Compound, Symmetry, System, Method, Remark, Result, measured
ordered In0.125Al0.875P0.5As0.5, Pm, -, DFT-PBEsol, -, calculated largest spacing between adjacent energy levels near the Fermi level 1.510 eV; calculated energy separation between the highest filled and lowest empty states 1.510 eV, -
ZrBi(1 0 1) slab, P4/nmm, slab thickness = 13.4 Å, DFT-PBEsol, -, γ_surf 1.20 J/m^2, -
Ta3Te2, I4/mmm, "sheet, 1 layer", r²SCAN+D3(BJ), -, mean distance to the closest neighbouring atom 2.879 Å; thickness d from the bottommost to the topmost atom 6.026 Å; lattice parameter a 3.472 Å, -
Hf6Sb2As, P-62m, -, v2-sregTM, -, calculated bandgap energy 0.00 eV, -
hexagonal BaFeO3, -, "sulfur substituting for oxygen (S_O) (site 2 of 2), substituted fraction x = 1/18", DFT-r2SCAN, -, lattice parameter a 5.699 Å; c-axis lattice parameter 13.84 Å; average bond length at the dopant site (2 nearest neighbors) 2.229 Å; volume change per atom 4.237 %, -
GeTe, P3m1, "two-dimensional crystal, 2 layers thick", optB86b-vdW, -, calculated bandgap energy 0.84 eV, bulk GeTe (R3m): optical gap = 0.5 eV
ordered Hf0.5Zr0.5S1.5Te0.5, P2/m, "scandium substituting for hafnium (Sc_Hf) (4-fold site), substituted fraction x = 1/4", r²SCAN+D3(BJ)-ATM, -, ΔE_sub -0.20 eV, -
Y3Pt12Ga, P4/mmm, "neutral platinum interstitial (Pt_i), 32 atoms per supercell, pure elements as reference", DFT-PBEsol, -, formation enthalpy 3.99 eV, -
Hf5Si3, P6_3/mcm, "iron substituting for silicon (Fe_Si), doped with 16.7% iron", r²SCAN+SOC, -, electronic density of states near the Fermi level (within about 0.4 eV) 0.602 states/eV per atom; total spin magnetic moment of the cell 2.221 Bohr magnetons; maximum local spin moment 2.423 Bohr magnetons; magnitude of the largest atomic orbital magnetic moment 0.042 Bohr magnetons, -
Zr4Co7Ge6, Im-3m, "Mn substituting for Zr, 25% Mn", r²SCAN+rVV10, "doubtful: the cells may be in different spin or electronic states, so their differences needn't come from the stated change", electronic density of states near the Fermi level (within about 0.4 eV) 0.519 states/eV per atom; total spin magnetic moment of the cell 9.174 Bohr magnetons, -
ordered PtGe0.5Sn0.5(0 0 1) slab, Pmmn, slab thickness = 13.7 Å, optB88-vdW, -, work function 4.44 eV, -
ZrSeTe, P6_3mc, "two-dimensional crystal, number of layers: 1", DFT (LDA), doubtful, work function 5.16 eV, -
SrNiGe2(0 0 1) slab, Cmcm, slab thickness = 8.3 Å, DFT-r2SCAN, -, electronic density of states near the Fermi level (within about 0.2 eV) 0.611 states/eV per atom, -
YCoRuGe2(1 0 0) slab, I-4m2, slab thickness = 4.0 Å, DFT-HSE06, doubtful, magnetization M 0.36 Bohr magnetons per atom, -
NiB, Cmcm, "C substituting for B, 12.5% C", vdW-DF, -, electronic density of states near the Fermi level (within about 0.4 eV) 0.360 states/eV per atom, -
Ruddlesden-Popper K3Zn2F7, -, "calcium substituting for potassium (Ca_K) (12-fold site), substituted fraction x = 1/6", DFT-HSE06, doubtful: it includes the strain energy of another functional's geometry, ΔE_sub 0.63 eV, -
CdSe, R3m, "neutral cadmium vacancy defect (Vac_Cd) (site 3 of 3), 24-atom simulation cell", DFT-r2SCAN, "doubtful: the moment doesn't fit the electron count, so bands are partly filled on this k-mesh", total spin magnetic moment of the cell 1.615 Bohr magnetons; maximum local spin moment 0.282 Bohr magnetons, -
YIrSi3(1 0 0) slab, I4mm, slab thickness = 4.2 Å, DFT (LDA), -, electronic density of states near the Fermi level (within about 0.2 eV) 0.595 states/eV per atom, -
Sc2CoAl3, P63/mmc, -, DFT-r2SCAN, -, electronic density of states near the Fermi level (within about 0.4 eV) 0.634 states/eV per atom, -
tetragonal LaVO4, I41/amd, "Pt substituting for V, 25% Pt", DFT-r2SCAN, -, total spin magnetic moment of the cell 1 Bohr magnetons; maximum local spin moment 0.335 Bohr magnetons, -
MnFeGa2, P4/mmm, "neutral Ga-on-Mn antisite, 32-atom cell, from the pure elements", SOGGA, doubtful: it includes the strain energy of another functional's geometry, formation enthalpy 0.57 eV, -
K2CdGeO4(1 0 0) slab, I-4, slab thickness = 14.7 Å, r²SCAN+D3(BJ)-ATM, -, ionization potential (IP) 5.89 eV, -
BaSrSi, Pnma, "(100) surface, 4.2 Å film", BLYP, -, ionization potential (IP) 1.98 eV, -
cubic CaSiO3 perovskite, -, "iridium substituting for silicon (Ir_Si), substituted fraction x = 1/7", DFT-HSE06, doubtful: it includes the strain energy of another functional's geometry, ΔE_sub 7.92 eV, -
scheelite-type CaMoO4, I41/a, -, evGW@r²SCAN, -, calculated largest spacing between adjacent energy levels near the Fermi level 6.458 eV; calculated energy separation between the highest filled and lowest empty states 6.458 eV, "band gap = 4.5 eV (tetragonal scheelite, single crystal, optical absorption)"
AgBS2(0 0 1) slab, C2/c, slab thickness = 11.6 Å, HSEsol, -, EA 3.77 eV, -
Ca2Mg10AlGa3, C2, -, PET-OMat-S (machine-learned potential), -, Debye temperature Θ_D from the average sound velocity 348.8 K, -
Ta3Al2C, P4_132, -, BLYP, doubtful: it includes the strain energy of another functional's geometry, E_form -0.43 eV/atom, -
RuSn2, I4/mcm, "magnesium substituting for tin (Mg_Sn), substituted fraction x = 1/16", DFT-PBEsol, -, electronic density of states near the Fermi level (within about 0.4 eV) 0.698 states/eV per atom, -
Sb2SSe2, R3m, "two-dimensional crystal, 3 layers thick", DFT (LDA), doubtful: the gap is so narrow that the bands may be crossed or inverted, calculated smallest direct gap 0.145 eV, "Sb2SSe2 (alloy, Pnma): band gap = 1.25 eV (nanostructure, optical absorption)"
defect wurtzite HC2N3(1 1 0) slab, -, slab thickness = 11.6 Å, optB86b-vdW, -, calculated smallest direct gap 3.401 eV, -
IrGe2(1 1 0) slab, Fm-3m, slab thickness = 16.7 Å, DFT-PBEsol, -, electronic density of states near the Fermi level (within about 0.2 eV) 0.439 states/eV per atom, -